First-principles data

PET-OMat-S (machine-learned potential) predicts that Ba2Rh2Zn (space group R-3m) has a lowest zone-center optical phonon frequency (negative if imaginary) of 24.65 cm⁻¹.

HSE06 hybrid DFT predicts that Cu3AgZn2Si2Te8 (space group C2) (+0.5% equibiaxial strain in (010)) has a calculated band gap of 1.01 eV.

HSE06 hybrid DFT predicts that KMg4PAs2 (space group P4/mmm) has a lowest zone-center optical phonon frequency (negative if imaginary) of 41.65 cm⁻¹.

r²SCAN+rVV10 gives molysite (FeCl3) (space group R-3) (remark: not the ground state) a volume of 22.7 A^3/atom. In experiments on FeCl3 (R-3), the volume is 23.04 Å³/atom (diffraction).

PET-OMat-S (machine-learned potential) predicts that CoRhAs2 (space group Pmn2_1) has a formation energy of -0.34 eV atom⁻¹.

r²SCAN+D3(BJ) gives C4H4I2HgN2 (space group C2/c) a volume of 16.8 A^3/atom.

PBEsol+DMFT gives Co7Pt (space group Fm-3m) a largest lasting magnetic moment of any d shell in the paramagnetic regime of 0.924 Bohr magnetons, a highest instantaneous on-site magnetic moment of the d electrons of 1.674 Bohr magnetons and a mass enhancement factor of 2.309.

HSE06+D3(BJ) gives WMo3S7Se (space group P3m1) a calculated minimum direct energy gap of 1.684 eV.

DFT (PBEsol) gives HfTi3Se8 (space group C2/m) a mean density of states in a window of roughly ±0.4 eV centred on EF of 0.300 states/eV per atom.

vdW-DF2 gives Tl2SrZn2S4 (space group C2/m) a hole effective mass (harmonic mean over directions) of 0.581 m_e.

DFT (PBEsol) gives MgGa2Te4 (space group C2) a median of the energy distribution of optical transitions of 3.872 eV and a ΔE vs. I-42m order of -17.81 meV per atom.

r2SCAN meta-GGA gives ordered InSb0.6As0.4 (space group C2) a volume of 32.4 A^3/atom.

DFT-LDA gives URu3B2 (space group P6/mmm) a net magnetization of 0.20 μ_B/atom.

DFT (PBEsol) gives V2Ta3Nb2C7 (space group R3m) a volume of 10.4 A^3/atom.

HSE06 hybrid DFT predicts that SrGaSiH (space group P3m1) (-2.4% equibiaxial strain in (10-10)) (remark: doubtful: two programs disagree under PBEsol) has a mean nearest-neighbour distance of 2.086 angstrom, a shortest Ga nearest-neighbour distance of 1.742 angstrom and a longest Ga bond length in the first coordination shell of 1.742 angstrom.

Stillinger-Weber (force field) predicts that Cd4Zn2S3Te3 (space group Cm) (-1% equibiaxial strain in (001)) has an elastic strain energy of 1.920 meV per atom and a direction-averaged in-plane stress σip (positive for tension) of -1.156 GPa.

DFT (PBEsol) predicts that Fe6CoPt2Mn (space group P4mm) has a density ρ of 11.76 g/cc, a mean nearest-neighbour distance of 2.476 angstrom, a cell length a of 2.731 angstrom, a unit-cell parameter c of 15.89 angstrom and a mean distance between the manganese site and the 13 closest atoms of 2.536 angstrom.

HSE06 hybrid DFT predicts that Sr2LuBiO6 (space group C2/m) (-0.8% equibiaxial strain in (010)) has a calculated minimum direct energy gap of 4.020 eV, an elastic strain energy of 1.904 meV per atom and a direction-averaged in-plane stress σip (positive for tension) of -2.387 GPa.

HSE12 gives BaGeAs2O8 (space group C2/m) (+0.8% equibiaxial strain in (001)) a strong-absorption onset (α = 10 μm⁻¹) of 6.693 eV, an optical reflectivity at a wavelength of 589 nm of 7.022 %, an index of refraction at 589 nm of 1.721, an optical extinction coefficient at a wavelength of 589 nm of 0.000, an index of refraction at 193 nm of 2.032 and an optical extinction coefficient at a wavelength of 193 nm of 0.059.

r2SCAN meta-GGA predicts that Ba2VO4 (space group I4/mmm) has a formation energy of -2.95 eV atom⁻¹.

HSE06 hybrid DFT gives ordered Hf0.75Ti0.25TaSi (space group Amm2) a mean density of states in a window of roughly ±0.4 eV centred on EF of 0.416 states/eV per atom.

optB86b-vdW+SOC gives Au2Co2TeO6 (space group C2/m) (+4.5% biaxial strain in the (010) plane, other dimensions held) a net magnetization of 0.54 μ_B/atom.

AK13 gives ordered In0.6Al0.4As0.4Sb0.6 (space group Cm) (+1% equibiaxial strain in (001)) a calculated minimum direct energy gap of 0.910 eV.

LAK predicts that R-Nb2O5 has a me* of 0.69 m_e. Experimentally, Nb2O5 (α) has an electron mass of 4 m_e (oxygen-deficient, n-type, Seebeck effect).

optB88-vdW gives ordered ScSi1.25Ge0.75 (space group Cm) (remark: doubtful: it includes the strain energy of another functional's geometry) a formation energy of -0.50 eV atom⁻¹.

revTPSS gives Ca2CoPt3 (space group R-3m) (remark: not the ground state) a mean density of states in a window of roughly ±0.2 eV centred on EF of 0.579 states/eV per atom, a degree of spin polarisation around EF of 3.59 % and a largest local magnetic moment (spin contribution) of 1.687 Bohr magnetons.

MACE-MPA-0 (machine-learned potential) gives PuAl3 (space group Pm-3m) (+3% equibiaxial strain in (001)) an elastic strain energy of 15.86 meV per atom and a direction-averaged in-plane stress σip (positive for tension) of 4.066 GPa.

rev-vdW-DF2 predicts that C3S2 (space group Cmce) has a volume of 20.5 A^3/atom.

MACE-MPA-0+D3(BJ) (machine-learned potential) predicts that CaZrSiGeO7 (space group P1) has a formation energy of -2.98 eV atom⁻¹.

r²SCAN+rVV10 predicts that C14H8Se2 (space group P2_1/c) (under biaxial strain of +2% in the (100) plane, other dimensions fixed) (remark: doubtful) has a hole effective mass (harmonic mean over directions) of 3.158 m_e.

PET-OMat-S (machine-learned potential) gives Ba2Ni2Pd2Sb3 (space group I-4m2) (at the lattice parameters of Ba2Pt2Pd2Sb3) a bulk modulus B0 of 49 GPa.

HSE06@PBE gives PbHgS2 (space group P3m1) (pressure: 2 GPa) a calculated band gap of 1.43 eV.